{"formula": "In2GaAl3N6", "sg": "Pm", "xc": "DFT-r2SCAN", "a-axis lattice constant [Å]": 4.598, "b lattice parameter [Å]": 3.235, "c-axis lattice parameter [Å]": 9.782}
{"formula": "orthorhombic ordered In0.75Ga0.25P0.75Sb0.25", "sg": "Amm2", "xc": "DFT-PBEsol", "Hill-averaged shear modulus G_H [GPa]": 31.56, "aggregate Young's modulus Y (VRH) [GPa]": 81.04, "Poisson's ratio ν_H in the Hill approximation": 0.284, "empirical Vickers hardness estimate [GPa]": 4.766, "polycrystalline longitudinal elastic wave velocity v_l [km/s]": 4.571, "transverse acoustic velocity v_T in polycrystalline form [km/s]": 2.512}
{"formula": "LaMn2GeSi", "sg": "I4mm", "xc": "DFT-PBEsol", "bulk modulus [GPa]": 115}
{"formula": "monoclinic Ag4Pt5Ti3", "sg": "Cm", "xc": "PET-OMat-S (machine-learned potential)", "enthalpy of formation [eV atom⁻¹]": -0.33}
{"formula": "cubic CaNaP", "sg": "F-43m", "xc": "DFT-PBEsol", "lowest zone-centre optic mode frequency (negative when imaginary) [cm-1]": 201.3}
{"formula": "cubic Cu5Pd5B2", "sg": "F-43m", "case": "V_Pd[0] defect (14-fold site), 24-atom cell, chemical potentials of the pure elements", "xc": "DFT-PBEsol", "E_form [eV]": 2.21}
{"formula": "Ba2CrO3F", "sg": "P4/nmm", "case": "(100) surface, 9.8 Å film", "xc": "DFT-PBEsol", "γ_surf [J/m²]": 0.85}
{"formula": "Ta5Si3", "sg": "Fmmm", "xc": "DFT-HSE06", "DOS within ~0.4 eV of E_F [states/eV per atom]": 0.296}
{"formula": "hexagonal SnCaLi(11-20) surface", "sg": "P-6m2", "case": "film 7.3 angstroms in thickness", "xc": "MACE-MPA-0 (machine-learned potential)", "γ_surf [J/m²]": 0.68}
{"formula": "delafossite CuScO2", "sg": "R-3m", "xc": "r2SCANh", "computed largest gap near E_F [eV]": 3.329, "computed E_LUMO − E_HOMO [eV]": 3.329, "experiment": "optical gap = 3.88 eV (3-layer polytype, powder, UV-vis absorption spectra)"}
{"formula": "MgAgZn2", "sg": "I-4m2", "case": "(100) surface, 8.2 Å film", "xc": "PET-OMat-S (machine-learned potential)", "γ_surf [J/m²]": 0.81}
{"formula": "Fe4Co3", "sg": "I4/mmm", "case": "(100) surface, 4.2 Å film", "xc": "DFT-r2SCAN", "γ_surf [J/m²]": 3.03}